Computed values

Crystal; Space group; lab value; Functional; Result
PtPdNi2; Pmmm; -; MACE-MPA-0 (machine-learned potential); "shear modulus (Hill average) 80.59 GPa; Young's modulus (Hill average) 213.0 GPa"
Ti5C2N3; C2/m; "Ti5C2N3 (alloy, Fm-3m): Young's modulus 459 GPa (298 K, sound velocity), Poisson's ratio 0.212 (298 K, sound velocity); TiC0.40N0.60 (alloy, Fm-3m): shear modulus 199 GPa (296 K, surface Brillouin scattering)"; PET-OMAD-S (machine-learned potential); "shear modulus (Hill average) 178.0 GPa; Young's modulus (Hill average) 435.6 GPa; Poisson's ratio (Hill average) 0.224"
sphalerite (ZnS); -; shear modulus 31.5 GPa (sphalerite, 298 K), Young's modulus 74.5 GPa (zinc blende), C11 103.2 GPa (zincblende, 293 K, resonance method), C12 65.34 GPa (cubic, single crystal, 298 K), C44 44.3 GPa (zincblende, single crystal, 298 K), Poisson's ratio 0.29 (sphalerite, CVD material); PET-OMAD-S+D3(BJ) (machine-learned potential); "shear modulus (Hill average) 33.20 GPa; Young's modulus (Hill average) 87.68 GPa; elastic constant C11 107.3 GPa; elastic constant C12 68.35 GPa; elastic constant C44 47.43 GPa; Poisson's ratio (Hill average) 0.320"
B1 NaBr; -; shear modulus 11.4 GPa, Young's modulus 30 GPa (polycrystal, 298 K), C11 40.12 GPa (NaCl structure, single crystal, 298 K, adiabatic, ultrasonic), C12 9.86 GPa (4.2 K), C44 10.15 GPa (single crystal, 298 K), Poisson's ratio 0.26 (cubic, polycrystal, 293 K); PBEsol; "shear modulus (Hill average) 12.50 GPa; Young's modulus (Hill average) 31.57 GPa; elastic constant C11 47.12 GPa; elastic constant C12 9.76 GPa; elastic constant C44 9.50 GPa; Poisson's ratio (Hill average) 0.263"
HfTi2C3; Immm; -; SevenNet-0 (machine-learned potential); "shear modulus (Hill average) 140.0 GPa; Young's modulus (Hill average) 353.0 GPa; highest zone-centre vibration of the computed cell 621.1 cm⁻¹; energy of mixing from TiC and HfC in the Fm-3m structure 51.30 meV/atom; Poisson's ratio (Hill average) 0.261; longitudinal speed of sound in a polycrystal 7.469 km/s"
CuZnAl4; I422; -; PET-MAD-S 1.6 (machine-learned potential); "shear modulus (Hill average) 41.31 GPa; Young's modulus (Hill average) 109.3 GPa; elastic constant C11 165.8 GPa; elastic constant C12 75.52 GPa; elastic constant C13 65.69 GPa; elastic constant C33 182.9 GPa"
VW2CN2; Amm2; -; PET-OMat-S (machine-learned potential); "shear modulus (Hill average) 206.0 GPa; Young's modulus (Hill average) 516.5 GPa; Poisson's ratio (Hill average) 0.254; longitudinal speed of sound in a polycrystal 6.987 km/s; transverse speed of sound in a polycrystal 4.015 km/s; elastic Debye temperature 617.6 K"
LiC; Immm; -; PBE; "shear modulus (Hill average) 28.47 GPa; Young's modulus (Hill average) 69.74 GPa"
AlGa2N3; Cmc21; -; r2SCAN+D3(BJ); "shear modulus (Hill average) 120.3 GPa; Young's modulus (Hill average) 302.0 GPa; energy of mixing from AlN and GaN in the P63mc structure 1.487 meV/atom; Poisson's ratio (Hill average) 0.255; Vickers hardness (empirical estimate) 18.16 GPa; longitudinal speed of sound in a polycrystal 8.335 km/s"
In5NAs4; R3m; -; PET-MAD-S 1.6 (machine-learned potential); "shear modulus (Hill average) 25.04 GPa; Young's modulus (Hill average) 66.26 GPa; elastic constant C11 95.05 GPa; elastic constant C12 46.95 GPa; elastic constant C13 38.27 GPa; elastic constant C33 126.7 GPa"
NbMoN2; P3m1; -; PET-MAD-S 1.6 (machine-learned potential); "shear modulus (Hill average) 183.4 GPa; Young's modulus (Hill average) 446.1 GPa; elastic constant C11 454.3 GPa; elastic constant C12 151.0 GPa; elastic constant C13 143.7 GPa; elastic constant C33 581.4 GPa"
ScIn3C3; P-6m2; -; PET-OMat-S (machine-learned potential); "shear modulus (Hill average) 23.14 GPa; Young's modulus (Hill average) 63.34 GPa; elastic constant C11 149.8 GPa; elastic constant C12 89.58 GPa; elastic constant C13 39.36 GPa; elastic constant C33 112.7 GPa"
CaMoO4; I4_1/a; shear modulus 40 GPa, Young's modulus 103 GPa, C11 144.7 GPa (tetragonal, single crystal, 298 K), C12 66.4 GPa (single crystal), C13 44.8 GPa (single crystal, 293 K), C33 126 GPa (single crystal, 293 K); PET-OMat-S+D3(BJ) (machine-learned potential); "shear modulus (Hill average) 35.17 GPa; Young's modulus (Hill average) 92.02 GPa; elastic constant C11 138.0 GPa; elastic constant C12 65.10 GPa; elastic constant C13 48.75 GPa; elastic constant C33 122.8 GPa"
ScInO3; R3c; -; SevenNet-l3i5+D3(BJ) (machine-learned potential); "shear modulus (Hill average) 65.72 GPa; Young's modulus (Hill average) 174.3 GPa; elastic constant C11 275.1 GPa; elastic constant C12 145.3 GPa; elastic constant C13 116.8 GPa; elastic constant C33 213.7 GPa"
Al4InP3Sb2; Cm; -; PET-MAD-S 1.6 (machine-learned potential); "shear modulus (Hill average) 34.40 GPa; Young's modulus (Hill average) 87.30 GPa; highest zone-centre vibration of the computed cell 412.5 cm⁻¹; energy of mixing from In5P3Sb2 and Al5P3Sb2 in the Cm structure 14.78 meV/atom; Poisson's ratio (Hill average) 0.269; Vickers hardness (empirical estimate) 5.194 GPa"
CuSn4; Ccce; -; MACE-MPA-0 (machine-learned potential); "shear modulus (Hill average) 9.44 GPa; Young's modulus (Hill average) 26.62 GPa; Poisson's ratio (Hill average) 0.409; longitudinal speed of sound in a polycrystal 2.914 km/s; transverse speed of sound in a polycrystal 1.141 km/s; elastic Debye temperature 132.3 K"